With DFT-PBEsol, we obtain for zinc-blende BP in F-43m (remark: without LO-TO splitting) a highest optical phonon frequency at Γ of 811 1/cm. Experiment gives it a highest zone-centre phonon of 794 cm⁻¹ (zinc blende, 300 K, Raman scattering).

Calculations on WMoO$_6$ in P4/mmm with PET-MAD-S 1.6 (machine-learned potential) (remark: without LO-TO splitting) yield a highest optical phonon frequency at Γ of 891 1/cm.

Calculations on MgZnO2 in P4/mmm (-1.6% uniaxial strain along [110]) with DFT-PBE (remark: without LO-TO splitting) yield a highest optical phonon frequency at Γ of 476 1/cm.

With SevenNet-0 (machine-learned potential), we obtain for NiPtGeSi in Pmn21 (remark: without LO-TO splitting) a highest optical phonon frequency at Γ of 373 1/cm.

With PET-OMAD-S (machine-learned potential), we obtain for TaVGe$_2$Si$_2$ in Cm (remark: without LO-TO splitting) a highest optical phonon frequency at Γ of 351 1/cm.

Calculations on Cd$_3$HgS$_4$ in P3m1 (keeping the Cd$_3$HgSe$_4$ lattice) with DFT-PBEsol (remark: without LO-TO splitting) yield a highest optical phonon frequency at Γ of 243 1/cm.

With GFN1-xTB (tight binding), we obtain for fluorite-type nickel disilicide (at 1.5 GPa) (remark: without LO-TO splitting) a highest optical phonon frequency at Γ of 201 1/cm.

Calculations on Hg$_3$ZnS$_3$Se in Pm with Stillinger-Weber (force field) (remark: without LO-TO splitting) yield a highest optical phonon frequency at Γ of 414 1/cm.

Calculations on ScBi$_2$FeO$_6$ in R3 (-1.5% uniaxial strain parallel to [0001]) with DFT-PBEsol (remark: not the ground state; without LO-TO splitting) yield a highest optical phonon frequency at Γ of 636 1/cm.

Calculations on Mg2Zn3S3Se2 in R3m with PET-MAD-S 1.6 (machine-learned potential) (remark: without LO-TO splitting) yield a highest optical phonon frequency at Γ of 393 1/cm.

Calculations on NaSr$_2$SiI in P4mm (+2% strain along the [001] axis, no transverse cell relaxation) with PET-OMat-S (machine-learned potential) (remark: without LO-TO splitting) yield a highest optical phonon frequency at Γ of 227 1/cm.

With DFT-PBE, we obtain for Mg$_2$SSe in P$\bar{4}$m2 (remark: without LO-TO splitting) a highest optical phonon frequency at Γ of 322 1/cm.